{"formula": "fcc Au", "case": "(001)-plane biaxial strain: -2%", "xc": "PET-OMat-S (machine-learned potential)", "atomic volume [Å³/atom]": 17.9, "lab value": "unstrained Au (Fm-3m): volume = 16.96 Å³/atom (diffraction)"}